formula & space group & system & theory & remark & result & measured \\
\hline
CuO & No. 131 & neutral copper vacancy (VCu), supercell of 32 atoms, under oxygen-rich conditions & r²SCAN & - & defect formation energy 0.00 eV & - \\
InAlN2 & P3m1 & - & r²SCAN+D3(BJ) & - & mean electronic relative permittivity 5.576; long-wavelength refractive index (mean over directions) 2.361 & - \\
GeSi3C3Sn & P3m1 & Pb substituting for Ge, 1 in 4 & RPBE & doubtful: it includes the strain energy of another functional's geometry & substitution energy 1.27 eV & - \\
KInSe2 & No. 122 & - & PBE & - & static permittivity 11.2 & - \\
GaAlB4N6 & No. 156 & neutral nitrogen vacancy (VN) (site 3 of 6), simulation box of 48 atoms & PBE & doubtful & net spin moment of the cell 1 μB & - \\
MgCd3S2Te2 & R3m & - & PBEsol & - & bulk modulus 48 GPa & - \\
SrPtIn2 (0 0 1) surface & No. 63 & t_film = 4.0 Å & PBEsol & - & work function 3.45 eV & - \\
Ti2Zn5Rh & I4/mmm & - & PBEsol & - & volume 14.2 Å³ per atom & - \\
Hg2MgSeTe2 & I-4m2 & (100) surface, 4.6 Å film & LDA & doubtful: it includes the strain energy of another functional's geometry & surface energy 0.26 J/m² & - \\
Fe2CoAu & No. 47 & - & MACE-MPA-0 (machine-learned potential) & doubtful: it relaxed to a cell whose proportions differ from the given one's by over 8%; without LO-TO splitting & top optical phonon 194 cm⁻¹ & - \\
rock-salt TaC (0 0 1) surface & - & t_film = 6.7 Å & PBE & doubtful: it includes the strain energy of another functional's geometry & surface energy 1.50 J/m² & TaC (phase not stated): mean surface energy 1.29 J/m² (1373 K) \\
NaSbSe2 & No. 166 & - & r²SCAN & - & lattice constant a 4.122 Å; lattice constant c 21.08 Å & - \\
Ta2C & - & (10-10) film, about 8 Å thick, with Nb for the outermost Ta & PBEsol & - & work function 3.32 eV & - \\
Bi2SbAsSeTe5 & No. 6 & - & PET-OMAD-S+D3(BJ) (machine-learned potential) & - & volume 28.6 Å³ per atom & - \\
InBPAs (11-20) surface & No. 156 & t_film = 3.7 Å & revPBE & - & ionization potential 5.10 eV & - \\
InGaTe2 & No. 160 & - & PBE+D3(BJ) & - & volume 32.4 Å³ per atom & - \\
LiAlF4 & No. 215 & - & SevenNet-0 (machine-learned potential) & - & energy of formation -3.22 eV per atom & - \\
In2ScAlAs4 & No. 156 & - & PBEsol & - & lattice constant a 4.223 Å; lattice constant c 13.84 Å; density 4.672 g/cm³; mean distance to the nearest neighbour 2.561 Å; shortest distance between two atoms 2.473 Å & - \\
InGaPAs (11-20) surface & No. 160 & t_film = 4.1 Å & LDA & - & ionization potential 5.46 eV & - \\
SnPbSi2S6 & No. 146 & - & PBE & - & computed band gap 1.13 eV & - \\
GeSi7 (0 1 0) surface & No. 35 & H-terminated 14.2 Å slab & PBE & - & surface energy relative to the bulk and H2 molecules 0.435 J/m² & - \\
Pb2ZrHfO6 & No. 99 & - & PBE & - & hole mass (harmonic mean over directions) 0.629 m_e & - \\
RuCoAl2 & P4/mmm & neutral Ru vacancy, 32-atom cell, from the pure elements & MACE-MPA-0 (machine-learned potential) & - & defect formation energy 1.61 eV & - \\
trigonal Se & - & neutral single vacancy (VSe), 27-atom cell, chemical potentials of the pure elements & r²SCAN+D3(BJ) & - & defect formation energy 1.43 eV & - \\
Zr2TaTiSi8 & No. 21 & - & PBEsol & - & density of states within about 0.4 eV of the Fermi level 0.259 states/eV per atom; energy of mixing from ZrTiSi4 and ZrTaSi4 in the F222 structure -5.441 meV/atom & - \\
α-MgCl2 & No. 166 & two-dimensional structure, 1-layer-thick film & PBE+D3(BJ) & - & computed band gap 6.08 eV & bulk MgCl2 (R-3m): band gap 9.2 eV \\
TiCrTe4 & C2/m & sheet, 1 layer & rev-vdW-DF2 & - & computed band gap 0.00 eV & - \\
Ga3AlP4 & No. 25 & neutral aluminum antisite on the gallium site (AlGa) (site 2 of 2), simulation box of 32 atoms & HSE06@PBE & - & computed widest gap near the Fermi level 2.336 eV; computed gap between filled and empty levels 2.336 eV & - \\
LaYS3 & No. 156 & - & PBEsol & - & computed smallest direct gap 2.042 eV & LaYS3 (P21/m): band gap 2.0 eV (at an unstated temperature) \\
Sn3PtSe8 & P2/m & neutral Li interstitial, 24-atom cell & PBE+D3(BJ) & - & computed gap between filled and empty levels 0.000 eV & - \\
Si4Ge3C & No. 215 & substitutional aluminum impurity at the silicon site (AlSi), 12.5% Al substitution & PBEsol & - & lattice constant a 5.249 Å; mean distance from the doped site to its nearest neighbour 2.019 Å; change in volume per atom 0.910 % & - \\
InGaAl2N4 & No. 82 & - & HSE06@PBE & - & computed band gap 3.10 eV & - \\